[WC] FeNbF6 in Fm-3m: magnetic moment = 0.4 μ_B/atom
[DFT-PBEsol] Y5RuAl4 in P4/mmm: lowest zone-center optical phonon frequency (negative if imaginary) = 60.96 cm⁻¹, basal-plane ρe-ph at room temperature = 27.55 μΩ·cm, phonon-limited electrical resistivity ρc at room temperature = 40.93 μΩ·cm, e-ph coupling constant = 0.220, mean free path le of conduction electrons at room temperature = 9.947 nm
[BEEF-vdW] Hg2Cu3 in C2/m: enthalpy of formation = 0.3 eV atom⁻¹
[PBEsol+DMFT] titanium(IV) telluride (TiTe2) in P63mc: calculated band gap = 0.0 eV; vs experimental value: TiTe2 (P-3m1): band gap = 0 eV (metallic, no gap)
[DFT (LDA)] Mo3AlGa2Sb3 in Fmm2: DOS near EF (about ±0.4 eV) = 0.245 states/eV per atom
[DFT-HSE06] CsCl-type H4NF, +4.5% shear strain between [110] and [001]: average nearest-neighbor distance = 1.149 Å, shortest center-to-vertex distance in the N coordination polyhedron = 1.029 Å, longest N bond length in the first coordination shell = 1.039 Å
[PET-OMat-S (machine-learned potential)] ZrAuGa in P63/mmc: lowest zone-center optical phonon frequency (negative if imaginary) = -49.80 cm⁻¹
[r2SCAN+D3(BJ)-ATM] Cs2Rb2BeAsP in R3m (remark: without LO-TO splitting): highest phonon wavenumber at q = 0 (without LO–TO splitting) = 838 cm⁻¹
[DFT-HSE06] K3Br2ClF6 in C2/m: highest phonon frequency at q = 0 for the cell used in the calculation = 480.0 cm⁻¹, mixing energy relative to KClF2 and KBrF2 in the C2/m structure = 0.768 meV atom⁻¹
[DFT-HSE06] SrTiPt2Ga in I-4m2, -1.5% biaxial strain in the (001) plane, other dimensions held (remark: without LO-TO splitting): highest phonon wavenumber at q = 0 (without LO–TO splitting) = 247 cm⁻¹
[DFT-PBEsol] ordered Hf0.5Ti0.5GeO4 in Cmmm: calculated minimum direct energy gap = 1.416 eV
[SevenNet-l3i5 (machine-learned potential)] Cd3Zn4S7 in R3m: volume per atom = 23 Å^3/atom
[DFT-HSE06] Sr3Zn3BiAs2H3 in R3, at 10 GPa (remark: without LO-TO splitting): highest phonon wavenumber at q = 0 (without LO–TO splitting) = 1316 cm⁻¹
[DFT (LDA)] LaRh2P2 in I4/mmm: enthalpy of formation = -1.1 eV atom⁻¹
[GFN1-xTB (tight binding)] ordered InP0.75As0.25 in P3m1 (remark: without LO-TO splitting): highest phonon wavenumber at q = 0 (without LO–TO splitting) = 346 cm⁻¹
[DD-r2SCANH] cadmium metastannate (CdSnO3) in R3c: calculated band gap = 3.4 eV; vs experimental value: CdSnO3 (Pnma): band gap = 3.0 eV (powder)